PBEsol run on rhombohedral ordered In0.8Ga0.2As (space group R3m, No. 160), (11-20)-oriented surface, film thickness 6.4 Å finished: electron affinity = 4.60 eV
PBE+D3 run on HgZnTe2 (space group R3m) (remark: doubtful: the gap is so narrow that the bands may be crossed or inverted) finished: computed min. direct gap = 0.056 eV
PET-OMAD-S+D3(BJ) (machine-learned potential) run on monoclinic Bi4Sb2Te9 (space group C2/m, No. 12) finished: shear modulus (VRH average) = 19.45 GPa, E_Hill = 50.74 GPa, Poisson's ratio from the Hill-averaged bulk and shear moduli = 0.305
PBE run on trigonal BaCd2P2 (space group P-3m1, No. 164), (11-20)-oriented surface, film thickness 6.7 Å finished: electron affinity = 3.33 eV
HSE06 run on tetragonal ClFeO3Sr2 (space group P4/nmm, No. 129), N-for-O substitution (NO) (next to 2 Fe), x_N = 16.7% finished: net μ_spin per cell = 9.37 Bohr magnetons, maximum atom-resolved spin moment = 4.118 Bohr magnetons
PBEsol run on Na2PS3 (space group C2/m), (110) surface, 5.6 Å film finished: electron affinity = 2.08 eV
rev-vdW-DF2 run on orthorhombic AlAsGa2Sb2 (space group Cmc21, No. 36) (remark: doubtful: it includes the strain energy of another functional's geometry) finished: heat of formation = -0.20 eV per atom
PBE+D3(BJ) run on hexagonal NbSe4V (space group P-6m2, No. 187), Ge-for-Nb substitution (Ge_Nb), substituted fraction x = 1/4 finished: lattice parameter a = 3.413 Å, c-axis lattice parameter = 11.95 Å, average of the 6 shortest interatomic distances from the doping site = 2.654 Å, relative variation of the volume per atom = 2.253 %
HSE06 run on rhombohedral ordered ZnS0.5Se0.5 (space group R3m, No. 160), (11-20)-oriented surface, film thickness 7.9 Å finished: computed E_gap = 3.19 eV
PBEsol+D3 run on monoclinic InSe, ultrathin sheet, 1L finished: computed E_gap = 1.69 eV [measured: InSe (R3m): optical gap = 2.84 eV (nanostructure, 1 layer, 300 K, Photoluminescence)]
PBEsol run on cubic La2O3 (space group Ia-3, No. 206), Sc-for-La substitution (ScLa) (site 2 of 2), substituted fraction x = 1/16 finished: ΔE_sub = 0.39 eV
PBE run on tetragonal ordered Ge0.5Si2.5N4 (space group I-4, No. 82), neutral vacancy on the Si sublattice (VSi) (site 2 of 2), supercell size: 28 atoms finished: mean outward displacement of first-shell atoms from the defect site = 0.196 Å, largest atomic shift in the host crystal = 0.233 Å